First-principles data

crystal, space group, case, experimental value, method, mean atomic volume [Å³ per atom]
monoclinic Au5 Cl2 P1 S4, "Cm, monoclinic", -, -, PBEsol, 22.1
trigonal O9 Sr3 Ta2 Ti1, "P3̄m1, trigonal", -, -, mBEEF, 12.8
monoclinic Br1 Mn1 S2 Sb1, "C2/m, monoclinic", -, volume = 23.38 Å³/atom (diffraction), LDA, 21.4
tetragonal Fe4 Ga1 Ir2 Si1, "P4̄m2, tetragonal", -, -, HSEsol, 12.7
monoclinic Al1 Ga1 N5 Sc1 Y2, "Cm, monoclinic", -, -, PET-OMat-S (machine-learned potential), 14.2
rhombohedral Bi2 Ga1 Sb1 Se6, "R3m, rhombohedral", -, -, rVV10, 27.7
monoclinic Cd1 Mg2 Se4 Sn1, "C2, monoclinic", -, -, r²SCAN, 23.0
FeCo2Ga, Fm-3m, +1.6% biaxial strain in the (001) plane, unstrained FeCo2Ga (Fm-3m): volume = 11.80 Å³/atom (diffraction), PET-OMat-S (machine-learned potential), 11.8